First-principles data

HfN6Ti3Zr2 in No. 8, +3% biaxial strain parallel to (001) by r2SCAN -> volume 11.2 Å³/atom
zirconium dialuminide in No. 227 by PBEsol (remark: without LO-TO splitting) -> highest zone-center phonon 482 cm-1
PtS2Se2Sn, 2D form, biaxially strained in plane by +3% by PBEsol -> lowest optical phonon at the zone centre (negative if imaginary) 85.39 cm⁻¹
SrAl2ZrO6 in P4/mmm, at 6 GPa by rigid-ion Morse (force field) -> volume 9.9 Å³/atom
Al6AsP5 in No. 115, at p = 1 GPa by PBEsol -> change in volume -1.150 %
Nb7Zr in No. 10, (100) in-plane biaxial strain of -2.25%, no out-of-plane cell relaxation by SevenNet-0 (machine-learned potential) -> energy relative to the unstrained cell 21.32 meV/atom, mean in-plane stress, positive in tension -8.503 GPa
bcc silicon in No. 229 by SCC-DFTB (tight binding) -> energy relative to the Pm-3m structure 416.9 meV/atom
C6Ta5W in No. 12 by LDA -> density of states within about 0.4 eV of the Fermi level 0.345 states/eV per atom
N8Nb3Ta3V2 in No. 156, -3% [11-20] uniaxial strain by PBEsol -> volume 10.0 Å³/atom
germanium monosulfide, 2D form, biaxially strained in plane by -2.4% by PBE0@PBE -> theoretical band gap 2.96 eV
rutile-type zirconia, +3.6% biaxial strain parallel to (001) by rigid-ion Morse (force field) (remark: without LO-TO splitting) -> highest zone-center phonon 837 cm-1 [experiment: unstrained ZrO2 (monoclinic, P21/c): highest zone-centre phonon = 753 cm⁻¹ (powder, Raman spectroscopy)]
BaSrTiSnO6 in Pmm2 by rigid-ion Morse (force field) (remark: doubtful; without LO-TO splitting) -> highest zone-center phonon 751 cm-1